Calculated properties

Calculations on ZrTa5C6 (space group P-3m1) with revTPSS yield a density of states within about 0.4 eV of the Fermi level of 0.297 states/eV per atom.
Calculations on rhombohedral V-Mn-Co-Bi compound V2MnCoBi2 (space group R3m, #160) with MACE-MPA-0 (machine-learned potential) yield a lowest optical phonon at the zone centre (negative if imaginary) of 67.60 cm⁻¹.
With MEAM (force field), we obtain for trigonal Co-Cu compound Co3Cu2 (space group P-3m1, #164) (+2.4% uniaxial strain along [0001]) a volume of 11.5 Å³ per atom.
With rVV10, we obtain for Ge4SSe3 (space group Pm) (+2.4% uniaxial strain along [100]) a volume of 24.6 Å³ per atom.
With GGA-PBE, we obtain for CdZn5SeTe5 (space group P3m1) (remark: doubtful: it includes the strain energy of another functional's geometry) a formation energy of -0.36 eV per atom.
Calculations on NiCuAl2 (space group P4/mmm) with SevenNet-0 (machine-learned potential) (remark: doubtful: it relaxed to a cell whose proportions differ from the given one's by over 8%) yield a bulk modulus of 151 GPa.
Calculations on Sr2Ca2As2O (space group Imm2) with GGA-PBEsol yield a calculated band gap of 1.00 eV.
Calculations on SiO2 (space group I41/amd) with PBE+D3 yield a volume of 8.8 Å³ per atom. When SiO2 (P3121) is measured, the volume is 12.62 Å³/atom (diffraction).
With HSEsol, we obtain for monoclinic SnGe2Se3 (space group Cm, #8) (+3% shear strain between [001] and [010]) a calculated band gap of 0.28 eV.
Calculations on NaAlSSe (space group R3m) with PET-MAD-S 1.6 (machine-learned potential) yield a formation energy of -1.14 eV per atom.
Calculations on tetragonal CdGe3Cu2O6 (space group P4mm, #99) with rev-vdW-DF2 yield a density of 5.598 g/cm³, a mean distance to the nearest neighbour of 2.037 Å, a lattice constant a of 3.791 Å, a lattice constant c of 11.42 Å and a mean distance from the Ge site to its 4 nearest neighbours of 2.150 Å.
Calculations on tetragonal La2Mn2O3Se2 (space group I4/mmm, #139) (-2% uniaxial strain along [100]) with r²SCAN yield a lattice constant c of 19.31 Å, a density of 6.129 g/cm³, a mean distance to the nearest neighbour of 2.344 Å, a shortest distance from Mn to its first shell of neighbours of 2.014 Å, a longest distance from Mn to its first shell of neighbours of 2.068 Å and a mean transverse strain of 0.732 %. Experimentally, unstrained La2Mn2O3Se2 (tetragonal 2322 layered oxyselenide, I4/mmm) has a = 4.133, c = 18.822 Å (300 K, powder diffraction).
With HSE06@PBE, we obtain for tetragonal zirconium hafnium oxide ZrHfO4 (space group P-4m2, #115) a calculated band gap of 6.29 eV.
Calculations on cubic vanadium gallium sulfide V4GaS8 (space group F-43m, #216) with GGA-PBEsol yield a net magnetic moment of 0.33 μB per atom. When it is measured, the saturation moment per atom is 0.062 μB.
With DFT-LDA, we obtain for cubic potassium tin sulfide K4SnS4 (space group P-43m, #215) a calculated smallest direct gap of 1.767 eV.
Calculations on trigonal MoVS3Te (space group P3m1, #156) (+1.2% biaxial strain in the (0001) plane) with DFT-LDA yield a largest spin moment on one atom of 0.132 μB.